First-principles data

In₃GaTe₂S₂ (space group P3m1) | r2SCAN+D3(BJ) | V/N 29.7 Å³ per atom
Al₃V₃As₈ (space group P6̄) | PET-OMat-S (machine-learned potential) | V/N 24.8 Å³ per atom
Ti₂CrCN₂ (space group P3̄m1), ε_biax = -1.5% in the (112̄0) plane | PET-OMat-S (machine-learned potential) | V/N 9.3 Å³ per atom
Ta (space group Im3̄m), under an applied pressure of 2 GPa | GGA-PBE | V/N 18.1 Å³ per atom [lab value: Ta (Im-3m) at ambient pressure: volume = 18.01 Å³/atom (diffraction)]
Sr₂Cu₃InO₇ (space group Pmmm), under an applied pressure of 4 GPa | GGA-PBEsol | V/N 11.9 Å³ per atom
cubic CsGeCl₃ (space group Pm3̄m) | SCAN | V/N 29.0 Å³ per atom
SnCuO₂ (space group P4mm) | PBE+D3(BJ) (remark: doubtful) | V/N 15.6 Å³ per atom
WReS₄ (space group P6̄m2) | DFT-LDA | V/N 16.6 Å³ per atom
BiGaSe₂Te (space group R3m) | PBE+D3(BJ) | V/N 26.6 Å³ per atom
SrTiO₃ (space group P4mm) | PET-MAD-S 1.6 (machine-learned potential) | V/N 11.9 Å³ per atom [lab value: SrTiO3 (Pm-3m): volume = 11.91 Å³/atom (diffraction)]
Sn₅GeSi₁₀ (space group P2), ε_biax = +2% in the (100) plane | r²SCAN | V/N 25.0 Å³ per atom
zinc-blende SiSn | GFN1-xTB (tight binding) | V/N 27.5 Å³ per atom
MnFeV₂O₇ (space group C2) | GGA-PBE | V/N 12.4 Å³ per atom
PdPtCo₂O₄ (space group C2/m), ε_biax = -1% in the (010) plane | SevenNet-l3i5 (machine-learned potential) | V/N 10.8 Å³ per atom
Fe₃Co₂ (space group Fmmm), ε_biax = +0.75% in the (001) plane | PET-OMat-S (machine-learned potential) | V/N 11.5 Å³ per atom
AgNO₃ (space group R3c) | SevenNet-0 (machine-learned potential) | V/N 13.8 Å³ per atom [lab value: AgNO3 (Pbca): volume = 12.97 Å³/atom (diffraction)]
CoNi₂Cu (space group R3m), under uniaxial strain of -1.2% in the [112̄0] direction | GGA-PBE | V/N 11.1 Å³ per atom
Na₄ZrCO₆ (space group C2), ε_biax = -1.5% in the (010) plane | GGA-PBE | V/N 14.6 Å³ per atom
Hf₂SnSiO₈ (space group I4̄m2), ε_biax = -1% in the (100) plane | SevenNet-l3i5 (machine-learned potential) | V/N 12.0 Å³ per atom
Sc₂InBN₄ (space group Cmmm) | GGA-PBE | V/N 10.9 Å³ per atom
Nb₅N₆ (space group P6₃/mcm), ε_biax = -2% in the (112̄0) plane | r²SCAN | V/N 10.8 Å³ per atom [lab value: unstrained Nb5N6 (P63/mcm): volume = 11.02 Å³/atom (diffraction)]
TlGaBi₂ (space group P4/mmm) | GGA-PBEsol | V/N 27.0 Å³ per atom
Cr2WMoN4 (space group P3m1), +2.4% biaxial strain in the (0001) plane | DFT-LDA | V/N 9.1 Å³ per atom
TiMoCoAl (space group Pmmm), ε_biax = +1.5% in the (010) plane | r2SCAN+rVV10 | V/N 14.0 Å³ per atom